Computed values

Compound & Symmetry & Case & Functional & Remark & Result & measured \\
\hline
ordered Ta$_{0.5}$Nb$_{1.5}$O$_5$ & Pm & - & PBE & - & calculated bandgap 2.56 eV & - \\
monoclinic BiVO4 & C2/c & Sn substituting for Bi, 1 in 4 & WC & doubtful: the moment doesn't fit the electron count, so bands are partly filled on this k-mesh & net μ$_{spin}$ per cell 0.826 μ_B; maximum atom-resolved spin moment 0.219 μ_B & - \\
L21 NbRu$_2$Al(110) slab & - & 8.7 Å thick layer & r2SCAN & - & surface energy γ 2.79 J/m² & - \\
B2 CoAl & Pm$\bar{3}$m & - & PBEsol & - & lattice constant a 2.830 Å; mass density 6.295 g/cc; average nearest-neighbor distance ⟨d$_{NN}$⟩ 2.451 Å; mean nearest-neighbour (NN) distance of aluminum for a coordination number of 8 2.451 Å & a = 2.86 Å, density = 6.14 g/cm³ (B2, from lattice parameters) \\
ZrTiNbN$_3$(010) slab & Imm2 & 4.4 Å thick layer & SevenNet-0 (machine-learned potential) & - & surface energy γ 1.16 J/m² & - \\
LiIrGa2 & Fm-3m & - & PBEsol & - & electronic density of states near the Fermi level (within about 0.2 eV) 0.385 states/eV per atom; ⟨v$_F$⟩ 8.174 10⁵ m/s & - \\
HfPtSi & Pnma & (010) surface, 5.8 Å film & PBEsol & - & average nearest-neighbor distance ⟨d$_{NN}$⟩ 2.512 Å; geometric slab thickness excluding atomic radii 4.210 Å; shortest interatomic contact 2.324 Å & - \\
WMoO6 & Cmcm & V substituting for W, 1 in 4 & PBEsol & - & lattice constant a 7.502 Å; b lattice parameter 7.906 Å; c lattice constant 7.463 Å; average distance from the dopant site to its 5 nearest neighbors 1.828 Å; per-atom volume change ΔV/V$_0$ -0.783 % & - \\
Ge$_5$C$_3$ & P$\bar{4}$3m & neutral C vacancy (VC), 32 atoms per supercell & HSE06 & - & calculated width of the largest electronic gap close to E$_F$ 0.579 eV; calculated E$_{LUMO}$ − E$_{HOMO}$ 0.579 eV & - \\
NbSeTe & P6$_3$mc & atomically thin sheet, 4-layer slab & rev-vdW-DF2 & - & average nearest-neighbor distance ⟨d$_{NN}$⟩ 2.673 Å; geometric thickness (center to center of the outermost atoms) 23.70 Å; avg. interlayer spacing 6.727 Å & - \\
ordered Hf$_{0.5}$Ti$_{0.5}$N(010) slab & C2/m & 4.6 Å thick layer & LDA & - & electronic density of states near the Fermi level (within about 0.2 eV) 0.647 states/eV per atom & - \\
MoB$_4$(110) slab & Immm & 15.2 Å thick layer & PET-OMAD-S (machine-learned potential) & - & surface energy γ 2.28 J/m² & - \\
MnPS$_3$ & C2/m & - & optB88-vdW & not the ground state & maximum atom-resolved spin moment 4.427 μ_B & ordered moment = 4.43 μB (monoclinic layered, antiferromagnetic, for Mn, neutron powder diffraction) \\
SnPtS$_2$Se$_2$ & P3m1 & neutral S vacancy (VS) (next to 3 Pt), 24 atoms per supercell & PBE+D3(BJ) & - & calculated E$_{LUMO}$ − E$_{HOMO}$ 0.000 eV & - \\
Sc$_2$GaAlO$_6$ & R3 & - & MACE-MPA-0+D3(BJ) (machine-learned potential) & - & formation energy from the elements -3.17 eV per atom & - \\
SrCd$_2$P$_2$(0001) slab & P$\bar{3}$m1 & 22.0 Å thick layer & SevenNet-l3i5+D3(BJ) (machine-learned potential) & - & surface energy γ 0.70 J/m² & - \\